Simulation summary

compound & space group & system & lab value & functional & remark & result \\
\hline
monoclinic C$_{2}$I$_{4}$O$_{2}$Pt$_{2}$ & C2/c & - & - & GW (G0W0 from r²SCAN) & - & calculated bandgap 3.31 eV \\
orthorhombic Ca$_{2}$SnO$_{4}$ & Pbam & - & band gap = 5.05 eV & PBEsol & - & calculated bandgap 2.83 eV \\
MnPtAl & P63/mmc & - & - & PBEsol & - & formation energy -0.59 eV atom⁻¹ \\
kesterite-type Cu$_{2}$ZnGeTe$_{4}$ & - & - & - & LDA & doubtful: it includes the strain energy of another functional's geometry & formation energy 0.00 eV atom⁻¹ \\
orthorhombic ordered PbS$_{0.25}$Se$_{0.25}$Te$_{0.5}$ & Pmm2 & - & - & r2SCAN & - & atomic volume 31.5 A^3/atom \\
orthorhombic C$_{5}$H$_{5}$Br$_{2}$N & Pca2$_{1}$ & - & volume = 13.59 Å³/atom (293 K, diffraction) & vdW-DF-C09 & doubtful: it relaxed to a cell whose proportions differ from the given one's by over 8% & atomic volume 12.6 A^3/atom \\
tetragonal Yb$_{2}$Eu$_{2}$Bi$_{2}$O & I4/mmm & biaxial ε$_{∥}$ = +1.5%, (001) plane & - & PBEsol & - & atomic volume 26.2 A^3/atom \\
rhombohedral GaCoF$_{6}$ & R-3 & under uniaxial strain of -0.75% in the [0001] direction & - & CHGNet 0.3.0 (machine-learned potential) & - & energy relative to the unstrained structure 0.075 meV/atom; uniaxial tensile stress (negative in compression) -0.304 GPa \\